First-principles data

RPBE predicts that t-ZrO₂ (under uniaxial strain of +2.4% in the [001] direction, other dimensions fixed) (remark: without LO-TO splitting) has a highest zone-center phonon frequency of 607 cm-1. In the lab, unstrained ZrO2 (tetragonal, P42/nmc) shows a highest zone-centre phonon of 648 cm⁻¹ (powder, Raman spectroscopy).
r2SCAN gives Pd₃Ni₄ [R3̄m] (spin polarization neglected) (remark: doubtful) a density of states within about 0.4 eV of the Fermi level of 1.844 states/eV per atom.
LDA gives a 2D sheet of ZrBr₂ a hole mass (harmonic mean over directions) of 0.957 m_e.
PBEsol predicts that ordered Hf₀.₅Zr₀.₅O₂ [P4̄m2] ((100) in-plane biaxial strain of +1.5%) has a theoretical smallest direct gap of 4.279 eV.